Relaxed structures from a DFT study of interstitial Ar in RuSi (P213)

They can include metastable forms and reference structures, such as a clean host or a free molecule. Learned potentials proposed many of the starting structures, and made any amorphous part.

A periodic cell (ArRu36Si36, net moment 2 μB), relaxed in HSE06:
73
Lattice="0 -4.7051 -9.4102 -9.4102 0 4.7051 -4.7051 9.4102 0" pbc="T T T"
Ru -5.272 2.878 -7.578
Si -2.798 -2.766 -7.473
Si -5.017 -4.351 -6.731
Ru -7.509 -0.396 -6.599
Si -5.146 0.399 -6.648
Si -5.148 5.059 -6.563
Ru -7.587 4.117 -6.485
Ru -2.935 -0.534 -6.445
Ru -6.157 -2.948 -5.428
Ru -1.771 -2.918 -5.253
Ru -11.151 1.82 -5.263
Ru -6.444 1.829 -5.218
Si -4.264 2.75 -5.073
Si -8.957 2.801 -5.066
Si -4.144 -1.947 -5.03
Ar -8.226 -2.496 -4.947
Si -1.917 -0.404 -4.261
Si -6.587 -0.346 -4.291
Si -11.284 4.34 -4.305
Si -6.591 4.274 -4.279
Ru -4.137 0.547 -4.114
Ru -8.829 0.597 -4.135
Ru -8.763 5.23 -4.114
Ru -4.103 5.27 -4.077
Si -11.486 -0.176 -3.983
Ru -13.666 5.114 -4.029
Ru -5.325 -1.871 -2.919
Ru -10.089 -1.746 -2.89
Ru -9.979 2.926 -2.89
Ru -5.21 2.92 -2.881
Ru -5.243 7.609 -2.925
Si -7.418 1.944 -2.763
Si -2.761 1.928 -2.792
Si -7.426 6.602 -2.763
Si -12.194 2.001 -2.707
Si -7.495 -2.9 -2.523
Si -5.117 0.331 -1.934
Si -9.775 0.409 -1.898
Si -9.776 5.105 -1.917
Si -5.061 5.108 -1.894
Ru -7.607 -0.617 -1.774
Ru -2.927 -0.645 -1.831
Ru -7.572 4.114 -1.776
Ru -12.313 4.133 -1.706
Ru -2.832 4.151 -1.699
Ru -1.868 1.653 -0.633
Ru -6.461 1.753 -0.595
Ru -6.454 6.492 -0.58
Ru -11.17 1.772 -0.538
Si -4.244 2.69 -0.477
Ru -11.172 6.463 -0.487
Si -9 -1.947 -0.395
Si -8.968 2.757 -0.429
Si -8.988 7.462 -0.441
Si -4.292 7.515 -0.392
Si -6.632 -0.428 0.408
Si -6.591 4.322 0.402
Si -6.656 8.902 0.395
Ru -4.116 0.488 0.526
Si -11.327 4.283 0.452
Ru -8.802 5.301 0.481
Ru -8.797 0.578 0.601
Ru -4.148 5.349 0.589
Ru -5.154 2.937 1.649
Si -7.318 2.008 1.802
Ru -9.94 2.946 1.781
Ru -9.941 7.608 1.777
Si -7.417 6.617 1.947
Si -12.162 6.666 1.973
Si -9.7 5.345 2.611
Si -9.819 0.336 2.78
Ru -12.288 8.825 2.938
Si -10.021 3.54 4.035

A periodic cell (ArRu36Si36, charge -2), relaxed in HSE06 with forces of up to 0.10 eV/Å left:
73
Lattice="0 -4.7051 -9.4102 -9.4102 0 4.7051 -4.7051 9.4102 0" pbc="T T T"
Ru -5.287 2.866 -7.584
Si -2.808 -2.764 -7.5
Si -5.007 -4.385 -6.744
Si -5.174 0.387 -6.651
Ru -7.531 -0.346 -6.606
Si -5.154 5.058 -6.577
Ru -7.59 4.094 -6.493
Ru -2.951 -0.536 -6.432
Ru -6.153 -3.072 -5.401
Ru -1.786 -2.93 -5.269
Ru -11.148 1.816 -5.252
Ru -6.444 1.836 -5.209
Si -4.173 -1.985 -5.067
Si -4.267 2.739 -5.069
Si -8.953 2.788 -5.054
Ar -8.218 -2.505 -4.986
Si -6.599 -0.354 -4.304
Si -1.935 -0.418 -4.258
Si -11.309 4.291 -4.299
Si -6.579 4.26 -4.287
Ru -4.148 0.539 -4.105
Ru -8.835 0.591 -4.112
Ru -8.743 5.199 -4.112
Ru -4.115 5.27 -4.089
Si -11.487 -0.162 -3.967
Ru -13.673 5.1 -4.048
Ru -5.33 -1.898 -2.945
Ru -10.105 -1.73 -2.876
Ru -9.985 2.917 -2.876
Ru -5.206 2.91 -2.873
Ru -5.26 7.595 -2.936
Si -7.408 1.928 -2.753
Si -2.778 1.935 -2.799
Si -7.434 6.581 -2.767
Si -12.205 1.996 -2.692
Si -7.498 -2.91 -2.542
Si -5.136 0.304 -1.933
Si -9.767 0.394 -1.876
Si -9.774 5.094 -1.918
Si -5.065 5.097 -1.895
Ru -2.943 -0.675 -1.836
Ru -7.582 -0.615 -1.782
Ru -7.57 4.09 -1.77
Ru -12.322 4.127 -1.699
Ru -2.835 4.165 -1.682
Ru -1.908 1.634 -0.655
Ru -6.454 1.755 -0.577
Ru -6.458 6.473 -0.582
Ru -11.177 1.76 -0.533
Si -4.229 2.663 -0.473
Ru -11.182 6.46 -0.5
Si -9.016 -1.943 -0.416
Si -8.972 2.749 -0.412
Si -8.999 7.444 -0.446
Si -4.303 7.508 -0.39
Si -6.633 -0.442 0.407
Si -6.599 4.313 0.429
Si -6.656 8.891 0.383
Ru -4.123 0.443 0.522
Si -11.333 4.29 0.457
Ru -8.823 5.283 0.456
Ru -8.8 0.561 0.608
Ru -4.153 5.352 0.598
Ru -5.13 2.926 1.658
Si -7.288 1.985 1.806
Ru -9.958 2.951 1.788
Ru -9.945 7.577 1.775
Si -7.43 6.592 1.945
Si -12.164 6.637 1.975
Si -9.7 5.329 2.622
Si -9.831 0.318 2.784
Ru -12.314 8.789 2.923
Si -10.049 3.519 4.058

A periodic cell (ArRu36Si36, charge -1, net moment 1 μB), relaxed in HSE06 with forces of up to 0.12 eV/Å left:
73
Lattice="0 -4.7051 -9.4102 -9.4102 0 4.7051 -4.7051 9.4102 0" pbc="T T T"
Si -2.078 -0.187 -8.689
Ru -5.282 2.869 -7.581
Si -2.813 -2.773 -7.485
Si -5.01 -4.375 -6.741
Si -5.171 0.389 -6.654
Ru -7.562 -0.342 -6.597
Si -5.158 5.046 -6.566
Ru -7.59 4.096 -6.486
Ru -2.943 -0.543 -6.443
Ru -6.152 -3.055 -5.395
Ru -1.777 -2.93 -5.262
Ru -11.149 1.804 -5.261
Ru -6.447 1.829 -5.209
Si -4.268 2.737 -5.072
Si -8.958 2.786 -5.058
Ar -8.208 -2.514 -4.975
Si -4.17 -1.974 -5.05
Si -6.602 -0.36 -4.309
Si -1.931 -0.421 -4.262
Si -11.304 4.305 -4.294
Si -6.587 4.259 -4.28
Ru -4.147 0.534 -4.116
Ru -8.835 0.588 -4.107
Ru -8.745 5.208 -4.109
Ru -4.111 5.256 -4.076
Ru -13.69 5.113 -4.033
Ru -5.33 -1.883 -2.926
Ru -10.095 -1.759 -2.89
Ru -9.986 2.915 -2.883
Ru -5.207 2.908 -2.875
Ru -5.252 7.596 -2.933
Si -7.414 1.93 -2.755
Si -2.77 1.917 -2.794
Si -7.429 6.587 -2.765
Si -12.2 1.988 -2.702
Si -7.499 -2.909 -2.537
Si -5.125 0.316 -1.936
Si -9.782 0.392 -1.887
Si -9.774 5.095 -1.918
Si -5.066 5.093 -1.887
Ru -2.932 -0.658 -1.84
Ru -7.611 -0.625 -1.768
Ru -7.566 4.094 -1.772
Ru -12.323 4.123 -1.708
Ru -2.834 4.141 -1.697
Ru -1.875 1.649 -0.636
Ru -6.457 1.744 -0.588
Ru -6.46 6.48 -0.579
Ru -11.179 1.759 -0.534
Si -4.239 2.671 -0.465
Ru -11.19 6.454 -0.494
Si -9.007 -1.96 -0.401
Si -8.973 2.748 -0.425
Si -8.999 7.452 -0.449
Si -4.304 7.505 -0.393
Si -6.635 -0.441 0.412
Si -11.33 4.274 0.447
Si -6.604 4.318 0.425
Ru -8.825 5.287 0.448
Si -6.658 8.892 0.387
Ru -4.118 0.454 0.523
Ru -8.797 0.571 0.606
Ru -4.149 5.348 0.59
Ru -5.144 2.936 1.655
Si -7.298 2.001 1.814
Ru -9.951 2.932 1.782
Ru -9.944 7.587 1.773
Si -7.433 6.597 1.944
Si -12.167 6.65 1.971
Si -9.725 5.335 2.589
Si -9.829 0.324 2.777
Ru -12.308 8.794 2.937
Si -10.008 3.533 4.038

A periodic cell (ArRu36Si36), relaxed in HSE06 with forces of up to 0.14 eV/Å left:
73
Lattice="0 -4.7051 -9.4102 -9.4102 0 4.7051 -4.7051 9.4102 0" pbc="T T T"
Si -2.076 -0.208 -8.704
Ru -5.277 2.871 -7.58
Si -2.82 -2.783 -7.465
Si -5.013 -4.372 -6.738
Si -5.167 0.388 -6.654
Ru -7.579 -0.336 -6.591
Si -5.166 5.035 -6.553
Ru -2.929 -0.553 -6.453
Ru -7.59 4.095 -6.482
Ru -6.152 -3.051 -5.389
Ru -1.773 -2.931 -5.255
Ru -11.146 1.791 -5.268
Ru -6.449 1.826 -5.21
Si -4.268 2.736 -5.074
Si -8.959 2.783 -5.058
Ar -8.198 -2.51 -4.972
Si -4.168 -1.968 -5.042
Si -6.597 -0.364 -4.315
Si -1.927 -0.423 -4.265
Si -11.301 4.31 -4.287
Si -6.591 4.257 -4.273
Ru -4.142 0.531 -4.122
Ru -8.828 0.583 -4.102
Ru -8.745 5.214 -4.106
Ru -4.109 5.247 -4.071
Ru -13.723 5.142 -4.025
Ru -5.324 -1.869 -2.915
Ru -10.084 -1.798 -2.912
Ru -9.984 2.913 -2.886
Ru -5.205 2.904 -2.875
Ru -5.25 7.599 -2.926
Si -7.415 1.935 -2.757
Si -2.76 1.908 -2.786
Si -7.427 6.594 -2.761
Si -12.195 1.982 -2.71
Si -7.49 -2.906 -2.54
Si -5.118 0.326 -1.938
Si -9.797 0.391 -1.897
Si -9.771 5.098 -1.919
Si -5.066 5.087 -1.883
Ru -7.649 -0.631 -1.772
Ru -2.921 -0.634 -1.833
Ru -7.563 4.095 -1.773
Ru -12.327 4.127 -1.727
Ru -2.831 4.119 -1.7
Ru -6.464 1.729 -0.592
Ru -1.841 1.661 -0.6
Ru -6.462 6.483 -0.577
Ru -11.182 1.76 -0.536
Si -4.25 2.677 -0.46
Ru -11.197 6.457 -0.493
Si -9 7.46 -0.452
Si -9.004 -1.972 -0.387
Si -8.973 2.745 -0.433
Si -4.307 7.499 -0.392
Si -6.642 -0.445 0.41
Si -11.33 4.265 0.437
Si -6.609 4.322 0.423
Ru -8.827 5.291 0.438
Si -6.664 8.887 0.399
Ru -4.113 0.465 0.525
Ru -8.797 0.57 0.605
Ru -4.147 5.342 0.588
Ru -5.159 2.938 1.655
Si -7.309 2.005 1.82
Ru -9.945 2.921 1.777
Ru -9.945 7.595 1.77
Si -7.434 6.598 1.944
Si -12.17 6.657 1.969
Si -9.734 5.349 2.562
Si -9.826 0.333 2.769
Ru -12.31 8.797 2.955
Si -9.975 3.558 4.013

A periodic cell (ArRu36Si36, charge +2), relaxed in DD-RSH-CAM with forces of up to 0.23 eV/Å left:
73
Lattice="0 -4.7051 -9.4102 -9.4102 0 4.7051 -4.7051 9.4102 0" pbc="T T T"
Ru -5.207 2.9 -7.629
Si -2.748 -2.757 -7.476
Si -5.113 -4.327 -6.616
Si -5.151 0.398 -6.62
Ru -2.965 -0.582 -6.502
Ru -7.594 4.134 -6.476
Si -5.103 5.031 -6.481
Ru -7.619 -0.577 -6.449
Ru -1.811 -2.945 -5.277
Ru -6.479 1.797 -5.263
Ru -6.484 -2.948 -5.226
Ru -11.163 1.784 -5.221
Si -4.344 -1.994 -5.144
Si -8.974 2.782 -5.081
Si -4.285 2.758 -5.114
Si -9.029 -1.8 -4.99
Si -2.167 -0.706 -4.422
Si -11.345 -0.394 -4.252
Si -6.617 -0.402 -4.269
Si -6.664 4.29 -4.276
Si -11.387 4.287 -4.226
Ru -4.13 5.286 -4.159
Ru -8.804 0.597 -4.115
Ru -4.157 0.584 -4.116
Ru -8.844 5.258 -4.122
Ru -8.854 -3.992 -3.818
Si -1.188 0.724 -2.988
Ru -5.28 7.629 -3.018
Ru -5.216 -1.793 -2.908
Ru -9.958 2.903 -2.87
Ru -5.275 2.947 -2.921
Ru -9.969 -1.666 -2.831
Si -7.379 -2.704 -2.694
Si -12.157 1.912 -2.703
Si -7.449 1.963 -2.745
Si -7.474 6.651 -2.744
Si -2.995 2.128 -2.647
Si -5.127 5.143 -1.974
Si -5.117 0.408 -1.917
Si -9.75 0.475 -1.905
Si -9.798 5.105 -1.92
Ru -7.543 -0.536 -1.775
Ru -2.906 -0.504 -1.771
Ru -7.589 4.168 -1.783
Ru -2.936 4.242 -1.768
Ru -12.276 4.107 -1.709
Ru -6.422 1.833 -0.578
Ru -6.416 6.529 -0.583
Si -8.977 -1.937 -0.451
Ru -11.17 1.711 -0.486
Ru -11.137 6.485 -0.542
Ru -1.899 1.917 -0.421
Si -8.962 2.809 -0.407
Si -4.136 7.268 -0.393
Si -8.947 7.451 -0.39
Si -4.256 2.799 -0.333
Si -6.513 -0.414 0.39
Si -11.313 4.313 0.444
Si -6.592 4.305 0.404
Ru -8.695 0.603 0.477
Si -6.706 8.999 0.495
Ru -4.162 0.552 0.612
Ru -4.128 5.219 0.609
Ru -8.772 5.259 0.569
Ru -5.27 2.901 1.825
Ru -9.984 2.953 1.818
Ru -9.881 7.561 1.809
Si -7.409 1.954 1.929
Si -12.084 6.588 1.901
Si -7.423 6.646 1.943
Si -9.776 5.163 2.779
Ru -12.152 8.767 2.762
Ar -9.265 0.257 3.5

A periodic cell (ArRu36Si36, charge +1, net moment 1 μB), relaxed in DD-RSH-CAM with forces of up to 0.19 eV/Å left:
73
Lattice="0 -4.7051 -9.4102 -9.4102 0 4.7051 -4.7051 9.4102 0" pbc="T T T"
Ru -5.198 2.857 -7.607
Si -2.72 -2.745 -7.498
Ru -7.482 4.055 -6.675
Si -5.098 0.455 -6.637
Si -5.13 5.083 -6.627
Ru -7.665 -0.427 -6.499
Ru -2.943 -0.581 -6.448
Ar -9.274 5.005 -5.915
Ru -11.145 1.827 -5.3
Ru -1.792 -2.956 -5.249
Ru -6.667 -2.787 -5.173
Ru -6.479 1.791 -5.225
Si -8.975 -1.895 -5.055
Si -8.868 2.588 -5.099
Si -4.289 2.781 -5.09
Si -4.354 -1.804 -4.967
Si -11.317 -0.394 -4.315
Si -6.671 -0.401 -4.262
Si -1.933 -0.4 -4.274
Si -11.421 4.315 -4.224
Si -6.695 4.275 -4.25
Ru -8.893 -4.15 -4.101
Ru -8.858 0.526 -4.112
Ru -4.125 0.597 -4.116
Ru -4.16 5.255 -4.134
Ru -8.82 5.387 -3.818
Ru -9.998 -1.794 -2.893
Ru -9.942 2.9 -2.93
Ru -5.273 2.903 -2.876
Ru -5.234 7.615 -2.924
Si -7.475 -2.738 -2.795
Ru -5.298 -1.657 -2.813
Si -12.153 1.943 -2.771
Si -2.764 1.965 -2.751
Si -7.472 1.91 -2.708
Si -7.402 6.72 -2.699
Si -9.888 0.406 -1.929
Si -5.058 0.473 -1.904
Si -5.118 5.105 -1.933
Ru -7.712 -0.567 -1.807
Ru -2.829 -0.526 -1.783
Ru -12.319 4.135 -1.78
Ru -2.908 4.174 -1.795
Si -9.828 5.042 -1.796
Ru -7.589 4.102 -1.705
Ru -11.21 1.799 -0.563
Ru -1.734 1.851 -0.585
Ru -11.254 6.469 -0.584
Ru -6.448 6.487 -0.552
Si -9.072 -1.995 -0.454
Ru -6.484 1.709 -0.494
Si -9.005 7.488 -0.473
Si -9.017 2.763 -0.419
Si -4.279 2.813 -0.415
Si -4.26 7.452 -0.395
Si -6.902 -0.704 0.266
Si -11.389 4.299 0.417
Si -6.633 4.32 0.441
Si -6.533 9.005 0.385
Ru -4.014 0.607 0.468
Ru -8.866 5.301 0.523
Ru -8.884 0.593 0.587
Ru -4.088 5.258 0.562
Si -5.925 0.717 1.709
Ru -10.01 7.637 1.67
Ru -10.003 2.958 1.772
Ru -5.302 2.953 1.803
Si -7.402 6.589 1.885
Si -12.203 6.653 1.949
Si -7.72 2.151 2.041
Si -9.854 5.162 2.712
Si -9.842 0.407 2.785
Ru -12.341 8.894 2.928

A periodic cell (ArRu36Si36, net moment 2 μB), relaxed in DD-RSH-CAM with forces of up to 0.20 eV/Å left:
73
Lattice="0 -4.7051 -9.4102 -9.4102 0 4.7051 -4.7051 9.4102 0" pbc="T T T"
Ru -5.262 2.87 -7.574
Si -2.805 -2.774 -7.466
Si -5.021 -4.352 -6.732
Ru -7.499 -0.398 -6.602
Si -5.142 0.401 -6.649
Si -5.147 5.058 -6.559
Ru -7.583 4.124 -6.495
Ru -2.927 -0.53 -6.45
Ru -6.153 -2.952 -5.421
Ru -11.156 1.829 -5.259
Ru -1.776 -2.915 -5.243
Ru -6.447 1.833 -5.216
Si -8.956 2.808 -5.069
Si -4.26 2.752 -5.074
Ar -8.228 -2.477 -4.952
Si -4.14 -1.946 -5.022
Si -1.915 -0.407 -4.26
Si -6.587 -0.339 -4.282
Si -11.283 4.336 -4.299
Si -6.589 4.267 -4.279
Ru -4.146 0.542 -4.12
Ru -8.841 0.598 -4.143
Ru -8.767 5.224 -4.114
Ru -4.109 5.261 -4.087
Si -11.483 -0.167 -3.98
Ru -13.667 5.127 -4.035
Ru -5.312 -1.871 -2.909
Ru -10.094 -1.768 -2.896
Ru -9.971 2.917 -2.878
Ru -5.203 2.908 -2.873
Ru -5.237 7.599 -2.917
Si -7.42 1.944 -2.763
Si -2.759 1.927 -2.791
Si -7.426 6.6 -2.762
Si -12.194 1.999 -2.708
Si -7.49 -2.899 -2.525
Si -5.12 0.336 -1.932
Si -9.783 0.406 -1.901
Si -9.775 5.103 -1.914
Si -5.063 5.108 -1.895
Ru -7.611 -0.611 -1.778
Ru -2.921 -0.634 -1.836
Ru -7.563 4.117 -1.776
Ru -12.308 4.143 -1.711
Ru -2.822 4.159 -1.699
Ru -1.866 1.644 -0.617
Ru -6.468 1.757 -0.587
Ru -6.457 6.501 -0.572
Ru -11.175 1.772 -0.539
Si -4.243 2.695 -0.48
Ru -11.177 6.471 -0.481
Si -8.996 -1.948 -0.394
Si -8.967 2.754 -0.431
Si -8.986 7.464 -0.442
Si -4.289 7.522 -0.394
Si -6.636 -0.432 0.408
Si -6.588 4.319 0.404
Si -6.659 8.895 0.401
Ru -4.122 0.486 0.519
Si -11.326 4.28 0.452
Ru -8.803 5.297 0.475
Ru -8.804 0.569 0.595
Ru -4.154 5.348 0.58
Ru -5.149 2.932 1.649
Si -7.322 2.004 1.802
Ru -9.941 2.941 1.778
Ru -9.937 7.605 1.779
Si -7.415 6.619 1.944
Si -12.165 6.666 1.972
Si -9.705 5.349 2.605
Si -9.823 0.339 2.772
Ru -12.288 8.83 2.933
Si -10.028 3.543 4.025

A periodic cell (ArRu36Si36, charge -2), relaxed in DD-RSH-CAM:
73
Lattice="0 -4.7051 -9.4102 -9.4102 0 4.7051 -4.7051 9.4102 0" pbc="T T T"
Ru -5.275 2.871 -7.585
Si -2.821 -2.776 -7.491
Si -5.012 -4.384 -6.746
Si -5.166 0.391 -6.655
Ru -7.513 -0.357 -6.618
Si -5.153 5.058 -6.565
Ru -7.583 4.102 -6.5
Ru -2.942 -0.534 -6.442
Ru -6.151 -3.06 -5.402
Ru -1.795 -2.922 -5.258
Ru -11.154 1.83 -5.251
Ru -6.445 1.843 -5.21
Si -4.166 -1.982 -5.057
Si -4.265 2.744 -5.066
Si -8.954 2.793 -5.059
Ar -8.217 -2.483 -4.978
Si -1.93 -0.419 -4.257
Si -6.595 -0.344 -4.297
Si -11.303 4.297 -4.297
Si -6.578 4.255 -4.285
Ru -4.153 0.534 -4.117
Ru -8.848 0.587 -4.124
Ru -8.748 5.192 -4.112
Ru -4.123 5.266 -4.095
Si -11.477 -0.147 -3.963
Ru -13.674 5.12 -4.039
Ru -5.319 -1.898 -2.937
Ru -10.113 -1.768 -2.892
Ru -9.98 2.911 -2.87
Ru -5.206 2.894 -2.866
Ru -5.253 7.585 -2.928
Si -7.414 1.925 -2.755
Si -2.777 1.931 -2.795
Si -7.434 6.582 -2.766
Si -12.209 1.998 -2.694
Si -7.486 -2.912 -2.539
Si -5.138 0.31 -1.936
Si -9.776 0.388 -1.883
Si -9.773 5.092 -1.913
Si -5.065 5.095 -1.894
Ru -2.936 -0.664 -1.844
Ru -7.592 -0.615 -1.792
Ru -7.564 4.094 -1.772
Ru -12.317 4.134 -1.701
Ru -2.825 4.167 -1.677
Ru -1.898 1.623 -0.634
Ru -6.464 1.755 -0.57
Ru -6.466 6.479 -0.574
Ru -11.184 1.759 -0.536
Si -4.231 2.664 -0.476
Ru -11.185 6.463 -0.49
Si -9.012 -1.948 -0.412
Si -8.975 2.743 -0.416
Si -8.999 7.446 -0.447
Si -4.303 7.513 -0.395
Si -6.64 -0.447 0.406
Si -6.595 4.306 0.423
Si -6.663 8.882 0.389
Ru -4.132 0.436 0.513
Si -11.337 4.286 0.462
Ru -8.824 5.28 0.456
Ru -8.808 0.552 0.606
Ru -4.154 5.351 0.59
Ru -5.12 2.92 1.656
Si -7.291 1.986 1.806
Ru -9.959 2.945 1.787
Ru -9.94 7.576 1.78
Si -7.423 6.597 1.94
Si -12.168 6.64 1.975
Si -9.699 5.33 2.621
Si -9.832 0.325 2.774
Ru -12.314 8.8 2.925
Si -10.057 3.516 4.046

A periodic cell (ArRu36Si36, charge -1, net moment 1 μB), relaxed in DD-RSH-CAM:
73
Lattice="0 -4.7051 -9.4102 -9.4102 0 4.7051 -4.7051 9.4102 0" pbc="T T T"
Ru -5.275 2.866 -7.577
Si -2.818 -2.777 -7.482
Si -5.013 -4.376 -6.742
Si -5.167 0.391 -6.654
Ru -7.55 -0.351 -6.605
Si -5.158 5.047 -6.561
Ru -7.586 4.101 -6.493
Ru -2.937 -0.54 -6.447
Ru -6.149 -3.047 -5.396
Ru -1.784 -2.927 -5.256
Ru -11.152 1.813 -5.257
Ru -6.452 1.832 -5.208
Si -4.266 2.738 -5.072
Si -8.956 2.788 -5.059
Ar -8.213 -2.501 -4.976
Si -4.164 -1.969 -5.043
Si -6.598 -0.355 -4.301
Si -1.929 -0.422 -4.259
Si -11.301 4.302 -4.293
Si -6.585 4.255 -4.28
Ru -4.153 0.531 -4.121
Ru -8.838 0.586 -4.114
Ru -8.751 5.204 -4.11
Ru -4.115 5.252 -4.082
Si -11.486 -0.18 -3.98
Ru -13.694 5.116 -4.036
Ru -5.326 -1.888 -2.92
Ru -10.096 -1.776 -2.893
Ru -9.98 2.91 -2.875
Ru -5.202 2.901 -2.87
Ru -5.247 7.587 -2.928
Si -7.414 1.93 -2.756
Si -2.771 1.917 -2.793
Si -7.43 6.586 -2.764
Si -12.2 1.989 -2.703
Si -7.495 -2.91 -2.533
Si -5.127 0.317 -1.935
Si -9.784 0.39 -1.888
Si -9.774 5.094 -1.915
Si -5.067 5.095 -1.888
Ru -2.928 -0.652 -1.846
Ru -7.609 -0.621 -1.774
Ru -7.559 4.099 -1.775
Ru -12.318 4.13 -1.712
Ru -2.829 4.148 -1.696
Ru -1.877 1.643 -0.624
Ru -6.463 1.748 -0.582
Ru -6.466 6.486 -0.572
Ru -11.184 1.76 -0.532
Si -4.238 2.672 -0.468
Ru -11.194 6.459 -0.485
Si -8.999 7.454 -0.45
Si -9.007 -1.96 -0.401
Si -8.974 2.747 -0.429
Si -4.304 7.51 -0.395
Si -6.638 -0.443 0.412
Si -11.331 4.272 0.45
Si -6.6 4.316 0.423
Ru -8.828 5.284 0.446
Si -6.66 8.886 0.39
Ru -4.123 0.449 0.517
Ru -8.803 0.565 0.602
Ru -4.154 5.347 0.585
Ru -5.138 2.931 1.658
Si -7.3 1.998 1.809
Ru -9.95 2.927 1.78
Ru -9.938 7.584 1.777
Si -7.431 6.599 1.942
Si -12.169 6.65 1.973
Si -9.725 5.337 2.589
Si -9.833 0.325 2.773
Ru -12.307 8.802 2.932
Si -10.016 3.534 4.034

A periodic cell (ArRu36Si36), relaxed in HSE06 with forces of up to 0.14 eV/Å left:
73
Lattice="0 -4.7051 -9.4102 -9.4102 0 4.7051 -4.7051 9.4102 0" pbc="T T T"
Ru -5.186 2.849 -7.608
Si -2.699 -2.771 -7.49
Ru -7.48 4.027 -6.691
Si -5.079 0.437 -6.619
Si -5.099 5.059 -6.623
Ru -7.657 -0.416 -6.513
Ru -2.928 -0.614 -6.429
Ar -9.236 4.994 -5.866
Ru -1.752 -2.986 -5.267
Ru -11.13 1.799 -5.294
Ru -6.718 -2.81 -5.232
Ru -6.462 1.771 -5.219
Si -8.953 -1.911 -5.062
Si -8.855 2.561 -5.107
Si -4.274 2.756 -5.088
Si -4.345 -1.833 -4.941
Si -11.3 -0.417 -4.31
Si -6.662 -0.438 -4.275
Si -1.912 -0.419 -4.268
Si -6.658 4.241 -4.263
Si -11.394 4.327 -4.231
Ru -8.879 -4.171 -4.09
Ru -8.828 0.514 -4.101
Ru -4.105 0.578 -4.101
Ru -4.128 5.236 -4.122
Ru -8.705 5.352 -3.794
Ru -9.979 -1.802 -2.899
Ru -9.923 2.901 -2.939
Ru -5.257 2.888 -2.873
Ru -5.216 7.603 -2.921
Si -7.454 -2.74 -2.812
Ru -5.299 -1.673 -2.804
Si -12.123 1.93 -2.769
Si -7.452 1.895 -2.695
Si -2.746 1.942 -2.742
Si -7.377 6.721 -2.672
Si -9.869 0.389 -1.93
Si -5.043 0.446 -1.895
Si -5.104 5.085 -1.93
Ru -7.708 -0.585 -1.793
Ru -2.801 -0.542 -1.763
Ru -12.3 4.112 -1.776
Ru -2.898 4.15 -1.787
Si -9.799 5.049 -1.81
Ru -7.568 4.073 -1.678
Ru -11.187 1.774 -0.568
Ru -1.716 1.835 -0.581
Ru -11.238 6.458 -0.586
Ru -6.46 1.688 -0.479
Ru -6.423 6.467 -0.541
Si -8.994 7.476 -0.477
Si -9.044 -2.007 -0.439
Si -9.004 2.741 -0.415
Si -4.265 2.795 -0.403
Si -4.242 7.427 -0.38
Si -6.85 -0.69 0.269
Si -11.361 4.29 0.406
Si -6.527 8.998 0.402
Ru -4.016 0.595 0.492
Si -6.619 4.306 0.456
Ru -8.851 5.295 0.527
Ru -8.861 0.577 0.61
Ru -4.062 5.24 0.586
Ru -9.986 7.624 1.674
Si -5.916 0.706 1.782
Ru -9.999 2.948 1.772
Ru -5.28 2.942 1.808
Si -7.386 6.571 1.884
Si -7.714 2.161 2.016
Si -12.176 6.632 1.953
Si -9.841 5.153 2.706
Si -9.818 0.38 2.806
Ru -12.331 8.839 2.945

A periodic cell (ArRu36Si36), relaxed in DD-RSH-CAM:
73
Lattice="0 -4.7051 -9.4102 -9.4102 0 4.7051 -4.7051 9.4102 0" pbc="T T T"
Si -2.081 -0.211 -8.7
Ru -5.272 2.86 -7.574
Si -2.818 -2.782 -7.465
Si -5.013 -4.372 -6.739
Si -5.165 0.391 -6.651
Ru -7.569 -0.344 -6.595
Si -5.167 5.036 -6.552
Ru -2.923 -0.546 -6.453
Ru -7.587 4.102 -6.493
Ru -6.146 -3.046 -5.39
Ru -11.148 1.796 -5.262
Ru -1.777 -2.928 -5.249
Ru -6.457 1.827 -5.205
Si -4.265 2.737 -5.076
Si -8.956 2.787 -5.059
Ar -8.21 -2.504 -4.981
Si -4.162 -1.962 -5.04
Si -6.593 -0.361 -4.305
Si -1.925 -0.424 -4.261
Si -11.302 4.301 -4.284
Si -6.589 4.254 -4.274
Ru -4.149 0.53 -4.124
Ru -8.829 0.582 -4.105
Ru -8.753 5.213 -4.109
Ru -4.113 5.24 -4.079
Ru -9.027 -4.273 -4.034
Ru -5.32 -1.874 -2.908
Ru -10.077 -1.801 -2.903
Ru -9.976 2.907 -2.877
Ru -5.199 2.898 -2.87
Ru -5.244 7.587 -2.924
Si -7.413 1.935 -2.756
Si -2.762 1.909 -2.787
Si -7.429 6.592 -2.761
Si -12.193 1.98 -2.712
Si -7.491 -2.904 -2.536
Si -5.119 0.329 -1.935
Si -9.799 0.392 -1.894
Si -9.772 5.097 -1.916
Si -5.069 5.088 -1.885
Ru -7.641 -0.623 -1.772
Ru -2.92 -0.63 -1.84
Ru -7.553 4.099 -1.775
Ru -12.322 4.131 -1.733
Ru -2.828 4.13 -1.703
Ru -6.468 1.735 -0.584
Ru -1.846 1.659 -0.596
Ru -6.466 6.488 -0.571
Ru -11.184 1.763 -0.531
Si -4.246 2.681 -0.461
Ru -11.201 6.464 -0.485
Si -9 7.462 -0.454
Si -9.002 -1.97 -0.387
Si -8.972 2.748 -0.437
Si -4.307 7.502 -0.395
Si -6.641 -0.447 0.412
Si -11.329 4.263 0.437
Si -6.606 4.322 0.425
Ru -8.831 5.285 0.434
Si -6.663 8.884 0.398
Ru -4.118 0.464 0.523
Ru -8.801 0.567 0.599
Ru -4.156 5.338 0.582
Ru -5.156 2.934 1.664
Si -7.312 1.998 1.813
Ru -9.943 2.916 1.773
Ru -9.938 7.592 1.772
Si -7.436 6.599 1.942
Si -12.17 6.654 1.97
Si -9.738 5.351 2.56
Si -9.835 0.329 2.766
Ru -12.311 8.802 2.946
Si -9.979 3.563 4.013
